formula & symmetry & system & measured & method & remark & result \\
\hline
Sn$_{7}$S$_{2}$Se$_{2}$Te$_{3}$ & R$\bar{3}$m & -2.4% isotropic strain within the (0001) plane & - & DFT-PBEsol & - & strain energy per atom 6.922 meV atom⁻¹; average of the two in-plane principal stresses (tension taken as positive) -1.653 GPa \\
AlNi$_{2}$PtSc$_{4}$ & R$\bar{3}$m & -0.5% isotropic strain within the (0001) plane & - & DFT-r2SCAN & - & mean density of states in a window of roughly ±0.2 eV centred on E$_{F}$ 0.611 states/eV per atom; strain energy per atom 0.513 meV atom⁻¹; average of the two in-plane principal stresses (tension taken as positive) -0.979 GPa \\
CoRhPtNi & Pmmm & - & - & PBEsol+DMFT & - & largest long-lived d-shell local moment in the paramagnetic state 1.211 μB; maximum short-time (τ = 0) d-shell moment 1.782 μB; QP mass enhancement 2.195 \\
AlRu$_{3}$Ni$_{4}$ & Pmmm & -0.75% isotropic strain within the (001) plane & - & DFT-PBEsol & - & computed bandgap 0.00 eV \\
PbGa$_{4}$Ca$_{5}$ & P4/mmm & - & - & HISS+SOC & - & V/N 25.9 Å^3/atom \\
PbLa & I4$_{1}$/amd & - & - & DFT (LDA) & - & computed bandgap 0.00 eV \\
In$_{3}$CuLu$_{4}$ & P4/mmm & +2.4% biaxial strain parallel to (001), zero out-of-plane strain & - & DFT-PBEsol & doubtful & mean density of states in a window of roughly ±0.2 eV centred on E$_{F}$ 0.695 states/eV per atom; strain energy per atom 11.22 meV atom⁻¹ \\
MoZrTi$_{2}$Se$_{8}$ & C2/m & - & - & rVV10 & - & total magnetic moment per atom 0.14 μ_B/atom \\
Sn$_{2}$SrRb$_{2}$Se$_{4}$ & C2/m & in the unit cell of Rb$_{2}$SrSn$_{2}$S$_{4}$ & - & DFT-HSE06 & - & computed bandgap 1.10 eV \\
SnInW$_{6}$ & Pm$\bar{3}$ & - & - & r2SCAN+rVV10 & - & mean density of states in a window of roughly ±0.2 eV centred on E$_{F}$ 0.515 states/eV per atom \\
AuCsO & Cmcm & - & - & DFT-PBEsol & - & ΔE$_{f}$ -0.84 eV/atom \\
PdK$_{2}$H$_{6}$ & Fm$\bar{3}$m & - & - & WC & - & bulk modulus B 16 GPa \\
LaB$_{6}$ (lanthanum hexaboride) & Pm$\bar{3}$m & - & volume = 10.26 Å³/atom (diffraction) & DFT-r2SCAN & - & V/N 10.2 Å^3/atom \\
SrIn$_{2}$O$_{4}$ (strontium indate) & R$\bar{3}$m & in the unit cell of SrBi$_{2}$O$_{4}$ & unstrained SrIn2O4 (tunnel structure, Pnma): band gap = 3.6 eV & M08-HX & - & computed min. direct gap 4.574 eV \\
Zn$_{2}$SnPbTe$_{4}$ & P3m1 & - & - & DFT (LDA) & - & ΔE$_{f}$ -0.19 eV/atom \\
LuLiS$_{2}$ & R$\bar{3}$m & -1.5% isotropic strain within the (0001) plane & - & DFT-r2SCAN & - & V/N 19.0 Å^3/atom \\
Sc2Rh4Pd2B & I4/mmm & - & - & r2SCAN+SOC & - & V/N 14.3 Å^3/atom \\
BiTlLiK & R3m & - & - & PBEsol+D3(BJ) & doubtful: it relaxed to a cell whose proportions differ from the given one's by over 8% & bulk modulus B 22 GPa \\
Zr$_{2}$TiMo$_{2}$N$_{5}$ & R3m & - & - & DFT-r2SCAN & - & V/N 10.8 Å^3/atom \\
Zr$_{2}$Ba$_{3}$O$_{7}$ & Immm & in the unit cell of Ba$_{3}$Ti$_{2}$O$_{7}$ & - & DFT-r2SCAN & doubtful & harmonic mean of the directional hole effective masses 1.522 m_0 \\
Sr$_{2}$CN$_{2}$H$_{2}$ & P$\bar{3}$m1 & - & - & DFT-PBEsol & - & m$_{e}$* 0.82 m_0 \\
Cs2NpCl6 & Fm-3m & - & - & PET-OMat-S+D3(BJ) (machine-learned potential) & - & bulk modulus B 12 GPa \\
Bi$_{2}$MgO$_{4}$ & C2/m & in the unit cell of CdBi$_{2}$O$_{4}$ & - & HISS & doubtful & m$_{e}$* 0.52 m_0 \\
Ga$_{4}$PAsSb$_{2}$ & Cm & shear strain of +6.75% between the [001] and [010] directions & - & DFT-PBEsol & - & strain energy per atom 13.23 meV atom⁻¹; shear stress component 2.521 GPa \\
InHf$_{2}$Te$_{4}$ & P2/m & +1% [010] uniaxial strain & - & DFT-r2SCAN & - & unit-cell parameter a 6.922 Å; lattice parameter b 4.035 Å; lattice constant c 8.537 Å; crystallographic density D$_{x}$ 6.841 g/cm^3; mean nearest-neighbour (NN) spacing 2.966 Å; minimum distance from In to its nearest neighbors 3.379 Å \\
Mn13Fe3 & Amm2 & -1.2% biaxial strain in the (100) plane & - & DFT-PBEsol & doubtful & total magnetic moment per atom 0.07 μ_B/atom \\
C12H12N2Te2 & P-1 & at 3 GPa & - & rVV10 & - & V/N 9.8 Å^3/atom \\
CrLuO$_{4}$ & C2/c & - & CrLuO4 (I41/amd): volume = 12.71 Å³/atom (diffraction) & DFT-r2SCAN & - & V/N 11.3 Å^3/atom \\
Bi$_{2}$FeF$_{8}$ & C2/m & - & - & DFT-PBEsol & - & lowest zone-center optical phonon frequency (negative if imaginary) 71.74 cm⁻¹ \\
GaAgLa$_{2}$ & Fm$\bar{3}$m & in the unit cell of La$_{2}$AgSi & - & DFT-HSE06 & - & computed bandgap 0.00 eV \\
Ir$_{4}$Mn$_{5}$ & I4/mmm & at a pressure of 6 GPa & - & DFT-PBEsol & not the ground state; doubtful: the run may have ended in a false, metastable or unconverged electronic or spin state & total magnetic moment per atom 0.19 μ_B/atom \\
CuZn7 & R-3m & - & - & DFT-r2SCAN & - & V/N 13.7 Å^3/atom \\